Within HSE06, a (010)-oriented surface of cesium silver niobium sulfide Cs2AgNbS4 (space group Fddd) (slab thickness = 7.0 Å) is found to have a calculated direct band gap of 3.247 eV.
Within r2SCAN, intermetallic Ta2NbMo8 (space group C2/m) is found to have an a-axis lattice constant of 16.26 Å, a b lattice parameter of 3.185 Å, a lattice parameter c of 7.137 Å, a crystal density of 11.39 g/cm^3, a mean nearest-neighbor separation of 2.738 Å and a conventional-cell β of 105.4 degrees.
Within PBEsol+DMFT, a neutral Cr vacancy in chromium titanium zirconium nitride CrTi2ZrN4 (space group I4/mmm) (32-atom simulation cell) is found to have a largest lasting magnetic moment of any d shell in the paramagnetic regime of 2.849 μ_B and a highest instantaneous on-site magnetic moment of the d electrons of 3.131 μ_B.
Within GFN1-xTB (tight binding), a neutral Mo vacancy (site 1 of 2) in niobium molybdenum selenide NbMo3Se8 (space group P-6m2) (36-atom simulation cell) (remark: doubtful: it relaxed to a cell whose proportions differ from the given one's by over 8%) is found to have a density of states within about 0.4 eV of the Fermi energy of 0.587 states/eV per atom.
In3BiSSeTe4 (space group Cm) was studied in OFR2, where its density of states within about 0.4 eV of the Fermi energy equals 0.332 states/eV per atom.
A (100) slab of intermetallic Ca2Ir2In (≈10-Å-thick layer, indices in the ordered crystal's lattice basis) was studied in GAM, where its density of states within about 0.2 eV of the Fermi energy equals 0.510 states/eV per atom.
the potassium magnesium zirconium selenide K2MgZrSe4 (space group P2/m) was studied in PBEsol, where its calculated band gap E_g equals 0.75 eV.
Within HSE06, Mg substituting for Nb (site 2 of 2) in NbIr (space group Pmma) (1 in 12) (remark: doubtful: this method may have relaxed the cell to another structure than the given one) is found to have a substitution energy of 0.20 eV.
Within HISS, a (10-11)-oriented surface of copper tin phosphide Cu2SnP2 (space group P-3m1) (slab thickness = 8.8 Å) (remark: doubtful: it includes the strain energy of another functional's geometry) is found to have a surface formation energy of 0.51 J m-2.
Within PBEsol+D3(BJ), a (0001)-oriented surface of lithium arsenide Li3As (space group P63/mmc) (slab thickness = 7.8 Å) is found to have a calculated band gap E_g of 1.20 eV.
Within DD-r²SCANH, a Cd dopant on a Hg site in silver mercury iodide Ag2HgI4 (space group P-42m) (25% Cd doping) is found to have a calculated largest gap near E_F of 2.913 eV and a calculated occupied-unoccupied gap of 2.913 eV. When Ag2HgI4 (I-4) is measured, the band gap is 2.45 eV (nanostructure, diffuse reflectance).
A (10-10)-oriented surface of hafnium zirconium carbide HfZr2C3 (space group P-3m1) (slab thickness = 11.4 Å) was studied in HSE06, where its density of states within about 0.2 eV of the Fermi energy equals 0.316 states/eV per atom.
Within r2SCAN, the (010) surface of ZrNiGe (space group Pnma) (5.8 Å film) is found to have a calculated band gap E_g of 0.00 eV.
Within MACE-MPA-0 (machine-learned potential), a neutral Cu vacancy in intermetallic Cu2Al5 (space group R-3m) (supercell of 49 atoms, under aluminum-rich conditions) is found to have a ΔE_f of 0.56 eV.
A (100)-oriented surface of vanadium molybdenum oxide V2MoO6 (space group P42/mnm) (slab thickness = 4.7 Å) was studied in HSE06, where its electron affinity (EA) equals 5.16 eV.
Within r2SCAN, neutral Li at an interstitial site in SrPdPO5 (space group C2/c) (pure-element reservoirs, 32-atom supercell) is found to have a ΔE_f of -3.06 eV.
Within PBEsol, the calcium zirconium oxide CaZrO3 (space group R3c) is found to have a calculated direct band gap of 4.505 eV.
Li2TlSbBr6 (space group R-3) was studied in DD-PBE0, where its calculated largest gap near E_F equals 3.759 eV and its calculated occupied-unoccupied gap equals 3.759 eV.
A (110)-oriented surface of intermetallic Pd5Cu4 (space group I4/mmm) (slab thickness = 5.7 Å) was studied in MEAM (force field), where its surface formation energy equals 1.62 J m-2.
A neutral O vacancy in anatase (TiO2) (30-atom simulation cell) was studied in r2SCAN, where its mean outward displacement of first-shell atoms from the defect site equals 0.061 Å and its largest atomic shift in the host crystal equals 0.134 Å.
Within MACE-MPA-0 (machine-learned potential), a (10-10)-oriented surface of intermetallic CrRh2 (space group P-62m) (slab thickness = 12.2 Å) is found to have a surface formation energy of 2.14 J m-2.
A (100)-oriented surface of Rb2TiCl4Br2 (space group I4/mmm) (slab thickness = 10.7 Å) was studied in r2SCAN, where its electron affinity (EA) equals 4.89 eV.
A neutral Ag vacancy (site 1 of 4) in intermetallic Ag5Al3 (space group Cm) (supercell of 32 atoms, under silver-rich conditions) was studied in r2SCAN, where its ΔE_f equals 0.61 eV.
A Pd dopant on a Pt site in intermetallic MgTiIrPt (space group I-4m2) (sublattice concentration 1/8) was studied in r2SCAN (remark: doubtful: the average over energy may be far from the value at the Fermi level itself, and can even change the other way), where its density of states within about 0.4 eV of the Fermi energy equals 0.339 states/eV per atom.